Calculated properties

Task: estimate the r2SCAN result for MgY2O4 (space group Imma).
Answer: lowest optical phonon at the zone centre (negative if imaginary) 100.5 cm⁻¹, mean lattice thermal conductivity at 300 K 5.779 W/(m K) and mean lattice thermal conductivity at 300 K with a single isotope of each element 5.784 W/(m K)

Task: estimate the MACE-MPA-0 (machine-learned potential) result for ZrTeH₂ (space group R3m) (remark: without LO-TO splitting).
Answer: top optical phonon 1084 cm-1

Q: What does optB88-vdW give for ordered Zr₁.₅Hf₀.₅Cu (space group P4/mmm)?
A: The density of states within about 0.2 eV of the Fermi level is 1.051 states/eV per atom.

Task: estimate the GW (G0W0 from HSE06) result for zinc tin diarsenide (ZnSnAs₂) (space group P4̄m2).
Answer: computed smallest direct gap 0.603 eV
Experiment gives ZnSnAs2 (I-42d) a band gap of 0.7 eV (polycrystal, thermal gap from Arrhenius slope of high-temperature conductivity).

Q: What does r2SCAN give for clinopyroxene magnesium metagermanate?
A: The static permittivity is 8.0.
When MgGeO3 (Pbca) is measured, the static permittivity is 6.8 (polycrystal, microwave dielectric measurement).

Task: estimate the BEEF-vdW result for MnGaP2O8 (space group C2) (on the lattice of AlGaP2O8).
Answer: largest spin moment on one atom 3.649 μB

Q: What does r2SCAN+rVV10 give for Ti₂Pt₂GeSi (space group R3m)?
A: The energy of formation is -1.01 eV/atom.

Task: estimate the HISS result for ScRhNiCu (space group F4̄3m).
Answer: computed band gap 0.00 eV

Q: What does HSE06 give for BeZn₃Te₄ (space group I4̄2m) (+1% (001) biaxial strain)?
A: The computed smallest direct gap is 2.653 eV.

Q: What does PBEsol give for BaZrN₂ (space group P4/nmm)?
A: The volume is 17.8 Å³/atom.

Q: What does WC give for barium diazenide (BaN₂) (space group C2/c) (remark: doubtful: it includes the strain energy of another functional's geometry)?
A: The energy of formation is -0.87 eV/atom.
In the lab, it shows a formation enthalpy of -41 kcal/mol (298 K).

Q: What does r2SCAN give for Ga4Te3Se3 (space group P1) (remark: without LO-TO splitting)?
A: The top optical phonon is 272 cm-1.

Q: What does HISS give for Ca3Zn2Ga (space group P4/mmm) (+1% biaxial strain in the (100) plane)?
A: The volume is 25.6 Å³/atom.

Task: estimate the HSE06 result for InAl₃P₂As₂ (space group R3m).
Answer: computed band gap 2.00 eV

Q: What does PBEsol give for Mg₂AgZn₂Hg (space group C2/m)?
A: The shortest distance from Mg to its first shell of neighbours is 3.067 Å and the longest distance from Mg to its first shell of neighbours is 3.304 Å.

Q: What does rVV10 give for NSe₂O (space group P1̄) (at 0.5 gigapascals) (remark: without LO-TO splitting)?
A: The top optical phonon is 762 cm-1.